- TlSc4Se3 [P63/mmc]: DFT-PBEsol shear modulus 41 GPa, Young's modulus 105 GPa
- Y2GeI2 [R-3m]: r²SCAN+D4 density 5.08 g/cm³, energy above competing phases -58 meV/atom
- Ga4BiAs3 [P-43m]: r²SCAN with spin-orbit coupling inversion energy by r2SCAN (negative if inverted) -0.29 eV
- LiScSi2 [Cmcm]: phonons alone in r²SCAN, at 300 K mean free path of electrons at 300 K in r2SCAN, with any correction for spin-orbit coupling 14.2 nm, phonon-limited resistivity at 300 K in r2SCAN, with any correction for spin-orbit coupling 28.41 μΩ cm
- monoclinic gadolinium tungstate: DFT-r2SCAN shear modulus 37 GPa, Young's modulus 96 GPa
- TiV2GaC2 (10-10) [P63/mmc]: DFT-r2SCAN work function 4.2 eV
- double perovskite LiLa2MoO6: r²SCAN+U density 6.27 g/cm³, energy above competing phases -1 meV/atom
- YVO4 [I41/amd]: r²SCAN+U bulk modulus 139 GPa; vs observed: bulk modulus = 130 GPa (powder, high-pressure X-ray diffraction in nitrogen)
- silver aluminum telluride (AgAlTe2) [I-42d]: HSE06+D3 calculated band gap 2.3 eV; vs observed: band gap = 2.2 eV (chalcopyrite)
- potassium hexafluororuthenate(V) (KRuF6) [R-3m], (10-14) slab: DFT-r2SCAN surface energy 0.2 J/m²
- ZrSeS2 [P21/m]: Boltzmann equation in r²SCAN+rVV10 share of the lattice thermal conductivity that is tunnelling between modes at 300 K by the Boltzmann equation in r2SCAN 0.79 %, ratio of the best direction's lattice thermal conductivity to the worst's at 300 K by the Boltzmann equation in r2SCAN 13.95, lattice thermal conductivity in its worst direction at 300 K by the Boltzmann equation in r2SCAN 1.63 W/(m K), mean width of the phonons, as a share of their frequency, at 300 K by the Boltzmann equation in r2SCAN 0.98 %, mean lattice thermal conductivity in r2SCAN with dispersion forces at 300 K 11.3 W/(m K)
- strontium gallium tantalate (Sr2GaTaO6) [I4/m]: r²SCAN, harmonic lowest optical phonon at Γ (negative if imaginary) by r2SCAN 22 cm⁻¹, highest phonon at Γ without the LO shift by r2SCAN 854 cm⁻¹, lowest phonon among the waves that double the cell (negative if imaginary) by r2SCAN 48 cm⁻¹, most imaginary phonon (negative, or 0 if there is none) by r2SCAN 0 cm⁻¹, top of the phonon spectrum by r2SCAN 854 cm⁻¹, mean phonon frequency by r2SCAN 320 cm⁻¹
- Ba5Al6O14 [Cmc21]: an optimally tuned hybrid (PBE-based) tuned share of exact exchange at short range 29.5 %, spread of the Wannier function that it's tuned on 1.33 Å²
- Bi3Te2Se2 [R-3m], gap: HSE06, wavelength: 215, period: 100, width: 30, height: 150: Meep, on r²SCAN wire grid's extinction ratio at 215 nm 5.2 dB, wire grid's transmittance at 215 nm 24 %
- BaTe2O6 [Cmcm]: DFT-r2SCAN formation energy -1.7 eV per atom
- MnAl2Si [P63/mmc]: DFT-r2SCAN share of sunlight that a flat surface absorbs 56 %, transmittance of daylight through a film 10 nm thick 40 %, plasmonic quality −ε1/ε2 at 633 nm 0.00, reflectance at 633 nm 37 %, mean ε2 of the transitions between bands from 800 to 2500 nm 20.5, mean absorption of a small sphere in water from 700 to 1350 nm 6.04 μm² per μm³
- YTeSe [C2/m]: r²SCAN+rVV10 bulk modulus 43 GPa
- LiYPtSn [F-43m]: r²SCAN+rVV10 shear modulus 58 GPa, Young's modulus 146 GPa
- full-Heusler Pd2HfIn (1 1 1): DFT (LDA) surface energy 1.8 J/m²
- Lu2UO6 [P321], temperature: 900, bands: hse06, carriers: electrons, doping: 19: AMSET without the carriers' screening of phonons (r²SCAN's bands fitted to HSE06's, with spin-orbit coupling) Seebeck coefficient with 10¹⁹ electrons per cm³ at 900 K by AMSET -594 μV/K, peak power factor with electrons at 900 K by AMSET 0.2 μW/(cm K²), peak power factor with electrons at 900 K by AMSET along the best axis 0.6 μW/(cm K²), ratio of the best axis's peak power factor with electrons at 900 K by AMSET to the worst axis's at that doping 77.0, peak figure of merit with electrons at 900 K for an assumed lattice 0.02
- MgHgCd2Te4 [I-42m]: derived from AMSET without the carriers' screening of phonons (r²SCAN's bands fitted to HSE06's, with spin-orbit coupling), and from the phonons' Boltzmann equation (r²SCAN+rVV10) peak figure of merit with electrons at 600 K for the lattice scaled from 300 K 0.308
- Cu4HfTe4 [P-43m]: a fit to the RPA's screening (on r²SCAN's bands) inverse range of the screening 1.24 Å⁻¹
- tetragonal indium monotelluride: r²SCAN+rVV10 transmittance of daylight through a film 200 nm thick 1 %, plasmonic quality −ε1/ε2 at 555 nm 0.00, reflectance at 555 nm 46 %, contrast of the reflectance between polarisations at 555 nm 4 points
- Sc7Al3 [Immm], wavelength: 800, thickness: 10: DFT-PBEsol yellowness b* 4, chroma C* 5, share of sunlight that a flat surface absorbs 43 %, transmittance of daylight through a film 10 nm thick 33 %, width of the hyperbolic range of photon energy 0.00 eV, contrast of the reflectance between polarisations at 800 nm 6 points